First-principles data

When Y3PN5 (space group I4/mcm) is calculated with r2SCAN, the Im ε_inter at ħω = 0.5 eV is 8.6, the Im ε_inter at ħω = 0.75 eV is 8.2, the Im ε_inter at ħω = 1 eV is 4.6, the Im ε_inter at ħω = 1.25 eV is 1.8, the Im ε_inter at ħω = 1.5 eV is 1.5 and the Im ε_inter at ħω = 2 eV is 0.85.
When FeSnCl4 (space group P21/c) is calculated with r2SCAN+U+rVV10, the occupied Cl 3p band centre relative to the VBM is -2.87 eV.
When Sc6GeAs2Se3 (space group C2/m, No. 12) is calculated with r2SCAN, the elastic stiffness C44 is 79.0 GPa, the elastic stiffness C55 is 52.0 GPa, the elastic stiffness C66 is 48.7 GPa, the elastic stiffness C15 is 14.5 GPa, the elastic stiffness C25 is -6.8 GPa and the elastic stiffness C35 is -5.2 GPa.
When defect stannite ZnIn2Se4 (space group I-42m) is calculated with HSE06, the theoretical direct gap E_g^dir is 1.81 eV, the theoretical E_g^SOC is 1.66 eV and the theoretical direct band gap with SOC is 1.66 eV. Experimentally, ZnIn2Se4 (I-42m) has a band gap of 1.82 eV (film, 293 K, optical absorption).
We ran r2SCAN on Y2PdGa2 (space group C2/m, No. 12) and found that its width of the hyperbolic region is 0.00 eV and its average interband ε₂ between 800 and 2500 nm is 38.
When C2H10Cl2N2 (space group P2_1/c, No. 14) is calculated with r2SCAN+rVV10, the average Bader volume of C is 8.0 Å³, the average Bader volume of H is 3.8 Å³, the average Bader volume of N is 13.2 Å³ and the average Bader volume of Cl is 32.8 Å³.
When YScRh4Ga2 (space group P4/mmm, No. 123) is calculated with r2SCAN, the PDOS(E_F) of yttrium 4d orbitals per eV per atom of Y is 0.16, the PDOS(E_F) of scandium 3d orbitals per eV per atom of Sc is 0.15, the PDOS(E_F) of rhodium 4d orbitals per eV per atom of Rh is 0.12, the PDOS(E_F) of gallium 4s orbitals per eV per atom of Ga is 0.003 and the PDOS(E_F) of gallium 4p orbitals per eV per atom of Ga is 0.16.
We ran r2SCAN on Y5TiAs6 (space group C2/m, No. 12) and found that its average Bader charge of Y is 1.79 e, its average Bader charge of Ti is 1.58 e and its average Bader charge of As is -1.76 e.
When CuTaO3 (space group Pnma, No. 62) is calculated with HSE06, the theoretical direct gap E_g^dir is 2.22 eV, the theoretical E_g^SOC is 2.03 eV and the theoretical direct band gap with SOC is 2.09 eV. Experiment gives CuTaO3 (R-3c) a band gap of 2.23 eV (powder, diffuse reflectance).
When AgBSe2 (space group Pna21) is calculated with r2SCAN, the E_form is -0.11 eV/atom.
We ran r2SCAN on LiRhPdSi (space group F-43m, No. 216) and found that its E_form is -0.78 eV/atom.
When ErMoB3 (space group P21/m) is calculated with r2SCAN, the elastic stiffness C46 is 7.3 GPa.
When Ba2RhAg2 (space group C2/m, No. 12) is calculated with r2SCAN, the bulk modulus K is 33 GPa.
We ran r2SCAN on Sc5Pt2Te2 (space group Cmce, No. 64) and found that its mean atomic volume is 22.5 Å³/atom.
We ran r2SCAN on Sc4S (space group R-3m, No. 166) and found that its maximum spin moment within an atomic sphere is 0.54 Bohr magnetons.
We ran r2SCAN+rVV10 on RbTiSeS2 (space group P-1, No. 2) and found that its electron effective mass at 7° from the a axis is 0.86 m0, its electron effective mass at 6° from the normal to the ab plane is 2.4 m0 and its conduction-band effective mass 11° off the ac-plane normal is 11 m0.